First-principles data

- cubic sodium gold tin telluride (NaAu3SnTe4) (No. 215): r²SCAN E_form -0.05 eV/atom
- NaSrHgBi (F-43m): mBJ computed band-gap energy 0.83 eV
- ZrTa2Ti3 (P4/mmm): HSE electronic DOS in a window of about ±0.2 eV centered on the Fermi energy 0.787 states/eV per atom
- Ga3Al2N4P (Cm), +1% biaxial strain in the (010) plane: PET-OMat-S (machine-learned potential) min. optical phonon freq. at Γ (imag. as negative) 109.5 cm-1
- cubic La-Co-Sn compound La3CoSn (No. 221), -0.8% (111) biaxial strain: SevenNet-l3i5 (machine-learned potential) atomic volume 30.8 Å3/atom
- tetragonal yttrium platinum silicide (YPt2Si2) (No. 139): r2SCAN+rVV10 E_form -1.10 eV/atom
- rhombohedral ordered In0.2Ga0.8As0.4P0.6 (No. 160): GFN1-xTB (tight binding) (remark: without LO-TO splitting) maximum zone-center phonon frequency (no LO-TO splitting) 366 cm-1
- tetragonal BiF4Fr2H2K (No. 139): PET-MAD-S 1.6 (machine-learned potential) Hill-averaged shear modulus GH 13.66 GPa, Young's modulus (Voigt–Reuss–Hill average) 34.85 GPa, stiffness matrix element C11 50.49 GPa, stiffness matrix element C12 30.09 GPa, stiffness matrix element C13 3.44 GPa, stiffness matrix element C33 59.31 GPa
- orthorhombic ordered PdGe0.5Si0.5 (No. 26): HSE12+SOC electronic DOS in a window of about ±0.2 eV centered on the Fermi energy 0.216 states/eV per atom
- rhombohedral Ni-In-Sn compound Ni6InSn5 (No. 155): BEEF-vdW computed band-gap energy 0.00 eV
- BaPdTe (F-43m): WC E_form -0.97 eV/atom
- MgZnO2 (P3m1), 2 + 2 superlattice: GGA-PBEsol isotropic average of the lattice thermal conductivity tensor at room temperature 31.41 W/m·K, in-plane (⊥ c) lattice thermal conductivity at room temperature 37.83 W/m·K, κph ∥ c at room temperature 18.56 W/m·K, direction-averaged lattice contribution to the thermal conductivity at room temperature with every element isotopically pure 33.73 W/m·K
- trigonal lithium selenogallate (No. 156): HSE computed minimum direct band gap 0.875 eV, harmonic average of the effective mass of holes over crystal directions 0.657 m_e [experiment: LiGaSe2 (Pna21): band gap 3.34 eV (single crystal, 298 K)]
- trigonal ordered GeSSe0.5Te0.5 (No. 156): rVV10 electronic DOS in a window of about ±0.2 eV centered on the Fermi energy 0.413 states/eV per atom
- PbCd3TeSSe2 (Cm): LDA (VWN) computed band-gap energy 1.04 eV
- Si3Ge5 (R3m): r2SCAN-L computed band-gap energy 0.65 eV
- rhombohedral As4In7P2Sb (No. 160): r²SCAN min. optical phonon freq. at Γ (imag. as negative) 24.25 cm-1, isotropic average of the lattice thermal conductivity tensor at room temperature 12.93 W/m·K, in-plane (⊥ c) lattice thermal conductivity at room temperature 13.65 W/m·K, κph ∥ c at room temperature 11.49 W/m·K, direction-averaged lattice contribution to the thermal conductivity at room temperature with every element isotopically pure 12.97 W/m·K
- cubic lanthanum iron fluoride (LaFeF6) (No. 225), -1.6% (110) biaxial strain: PET-OMat-S (machine-learned potential) total energy per atom referenced to zero strain 3.773 meV per atom, direction-averaged in-plane stress σip (positive for tension) -1.956 GPa
- rhombohedral AsBiSeZn (No. 160): optB88-vdW computed minimum direct band gap 0.641 eV
- Ge2STe (Cm), -1% biaxial strain in the (001) plane: GGA-PBEsol total energy per atom referenced to zero strain 1.131 meV per atom, direction-averaged in-plane stress σip (positive for tension) -0.814 GPa
- trigonal CNNb2Ta2 (No. 156): r²SCAN atomic volume 13.7 Å3/atom
- tetragonal NNbO2Sr (No. 99), shear strain of +1.5% between the [100] and [001] directions: HSE computed band-gap energy 3.00 eV [experiment: unstrained NNbO2Sr (alloy, I4/mcm): band gap 1.9 eV (optical absorption edge)]
- B2NP (Pmc21), +3.6% biaxial strain in the (001) plane: r²SCAN atomic volume 9.3 Å3/atom
- Zn3InAlS6 (R3m): r2SCAN+D3(BJ) E_form -0.95 eV/atom